Simulation summary

* AuCuSnBi [P3m1, No. 156]: rev-vdW-DF2 volume 23.2 A^3/atom
* BaSrBi₄O₁₂ [P2/m, No. 10]: MACE-MPA-0 (machine-learned potential) volume 17.7 A^3/atom
* TiVGe₄ [F222, No. 22], uniaxial [100] strain of -0.8%: PET-MAD-S 1.6 (machine-learned potential) volume 15.0 A^3/atom
* Hf₂ZrS₆ [P3̄m1, No. 164]: r²SCAN+D3(BJ) volume 22.5 A^3/atom
* SiGe₂C [P4̄m2, No. 115]: GGA-PBEsol volume 16.4 A^3/atom
* rutile TiO2 [P42/mnm]: LDA volume 10.1 A^3/atom [expt.: volume = 10.38 Å³/atom (diffraction)]
* theta-Al₂O₃, uniaxial [001] strain of -2%: rigid-ion Morse (force field) volume 8.9 A^3/atom [expt.: unstrained Al2O3 (C2/m): volume = 9.37 Å³/atom (diffraction)]
* Na₆AsPSe₈ [P4̄, No. 81], biaxially strained by +0.75% in the (001) plane: GGA-PBEsol volume 24.2 A^3/atom
* Ga₂Al₂PAs₃ [Cm, No. 8], uniaxial [100] strain of -2%: MACE-MPA-0 (machine-learned potential) volume 22.6 A^3/atom
* cubic RbPbI3 [Pm-3m]: PBE+D3 volume 50.0 A^3/atom
* Sn3GeO4 [C2/m]: LDA volume 16.0 A^3/atom
* InScN2 [P3m1]: PET-MAD-S 1.6 (machine-learned potential) volume 15.0 A^3/atom
* berlinite-type GaPO₄, uniaxial [112̄0] strain of -1.5%: PET-OMAD-S (machine-learned potential) volume 12.9 A^3/atom [expt.: unstrained GaPO4 (P3121): volume = 12.60 Å³/atom (173 K, diffraction)]
* Ti₂NbMoS₈ [C2/m, No. 12]: MACE-MPA-0 (machine-learned potential) volume 19.3 A^3/atom
* ω-Ta: rVV10 volume 19.1 A^3/atom [expt.: Ta (P-421m): volume = 18.41 Å³/atom (diffraction)]
* HfTiCo₃GeSi₃ [Pm, No. 6]: GGA-PBEsol volume 13.2 A^3/atom
* scotlandite (PbSO₃), biaxially strained by +0.75% in the (010) plane: PET-MAD-S 1.6 (machine-learned potential) volume 14.9 A^3/atom [expt.: unstrained PbSO3 (P21/m): volume = 14.77 Å³/atom (diffraction)]
* hexagonal close-packed Nb: ADP (force field) (remark: doubtful: it relaxed to a cell whose proportions differ from the given one's by over 8%) volume 17.2 A^3/atom [expt.: Nb (Im-3m): volume = 17.98 Å³/atom (diffraction)]
* FeAu₂Ni [P4/mmm, No. 123]: GGA-PBE (remark: not the ground state) volume 14.9 A^3/atom
* KRbCd₂O₃ [R3̄m, No. 166]: r²SCAN volume 27.6 A^3/atom
* Pt10PbSnSi2 [Pmmm]: GGA-PBEsol volume 16.0 A^3/atom
* LiRuIn2 [Fm-3m], +3% biaxial strain in the (110) plane: LDA volume 16.8 A^3/atom [expt.: unstrained LiRuIn2 (Fm-3m): volume = 16.69 Å³/atom (diffraction)]
* wurtzite BeSe [P6₃mc, No. 186]: PET-OMat-S (machine-learned potential) volume 17.4 A^3/atom
* Sc₂InGaO₆ [Cm, No. 8], biaxially strained by -1.2% in the (001) plane: GGA-PBEsol volume 11.7 A^3/atom
* Si3GeSn2 [Cm]: r²SCAN volume 24.8 A^3/atom
* Cu₂ZrP₂ [P3̄m1, No. 164], biaxially strained by +1.6% in the (0001) plane: GGA-PBE volume 15.9 A^3/atom
* TiSiO₄ [Imm2, No. 44]: r²SCAN volume 21.0 A^3/atom
* CdMn₃Se₄ [P3m1, No. 156], biaxially strained by +1.6% in the (0001) plane: MACE-MPA-0 (machine-learned potential) volume 27.9 A^3/atom
* L12 Pt₃Fe [Pm3̄m, No. 221]: SevenNet-l3i5 (machine-learned potential) (remark: not the ground state) volume 14.8 A^3/atom [expt.: volume = 14.42 Å³/atom (diffraction)]
* BaSrZr₂S₆ [P6̄m2, No. 187], under 8 GPa pressure: PET-OMAD-S (machine-learned potential) volume 20.9 A^3/atom
* PbCdTe₂ [R3̄m, No. 166], uniaxial [0001] strain of -1.2%: PET-MAD-S 1.6 (machine-learned potential) volume 31.3 A^3/atom
* C54 RuAl₂: r²SCAN volume 13.7 A^3/atom